DFT results

## Pb3Mg2S3Se2 (space group R3m, #160)
LDA results
volume: 22.9 Å³ per atom

## ordered Ba0.5Sr0.5I0.5Cl1.5 (space group R3m, #160)
r2SCAN results
volume: 35.5 Å³ per atom

## ordered Sn0.125Ge0.75Si0.125 (space group P3m1, #156), at 0.5 GPa
r2SCAN results
volume: 23.7 Å³ per atom

## ScZrN2 (space group P4/mmm, #123), -0.5% uniaxial strain along [110]
HISS results
volume: 11.5 Å³ per atom

## AuBr3 (space group P-1, #2), at 3 GPa
r²SCAN+D3(BJ) results
volume: 26.6 Å³ per atom
lab value: AuBr3 (P21/c) at ambient pressure: volume = 30.66 Å³/atom (diffraction)

## Hf3Ta3Sn2 (space group R32, #155)
PET-OMat-S (machine-learned potential) results
volume: 20.3 Å³ per atom

## CoMo3 (space group C2/m, #12)
PET-OMat-S (machine-learned potential) results
volume: 14.6 Å³ per atom

## Sr2IrH5 (space group I4mm), +2.4% uniaxial strain along [001]
r2SCAN results
volume: 14.1 Å³ per atom

## ScZrTi2Bi2 (space group I4mm, #107)
r2SCAN results
volume: 21.9 Å³ per atom

## Fr2MnI2Cl4 (space group I4/mmm, #139), -0.5% biaxial strain in the (001) plane
PBEsol results
volume: 32.2 Å³ per atom

## InGa2P2As (space group I-4m2, #119), at 3 GPa
LDA results
volume: 21.5 Å³ per atom

## Ga2SbSe4 (space group I4/m, #87)
HSE06 results
volume: 27.0 Å³ per atom

## cristobalite-type BAsO4 (space group I-4), -2.4% biaxial strain in the (110) plane
PET-MAD-S 1.6 (machine-learned potential) results
volume: 11.1 Å³ per atom
lab value: unstrained BAsO4 (I-4): volume = 11.26 Å³/atom (diffraction)

## Ta4W (space group R-3m, #166), -4.5% uniaxial strain along [11-20]
HSE06 results
volume: 17.4 Å³ per atom

## VFeSb (space group F-43m, #216), at 2.5 GPa
PBEsol results
volume: 15.4 Å³ per atom

## SrO3 (space group Aea2), at 5 GPa
PBEsol results
volume: 13.1 Å³ per atom

## Ni2Ga2Si (space group P-3m1, #164)
PET-OMat-S (machine-learned potential) results
volume: 13.5 Å³ per atom

## NiCuIn (space group Imma, #74)
r²SCAN+rVV10 results
volume: 16.2 Å³ per atom

## ordered SnS0.5Se0.25Te0.25 (space group Cm, #8)
LDA results
volume: 25.6 Å³ per atom

## YInGa2N4 (space group P3m1, #156)
r2SCAN results
volume: 14.1 Å³ per atom

## Li3WO3F3 (space group R3, #146)
PET-OMat-S+D3(BJ) (machine-learned potential) results
volume: 10.4 Å³ per atom

## NaGaS2 (space group I4/mcm, #140)
r2SCAN results
volume: 21.9 Å³ per atom

## CaClI (space group C2/m, #12), -3% uniaxial strain along [001]
rVV10 results
volume: 33.5 Å³ per atom

## Rb4I3BrF4 (space group Amm2, #38), +0.5% uniaxial strain along [001]
PBEsol results
volume: 28.9 Å³ per atom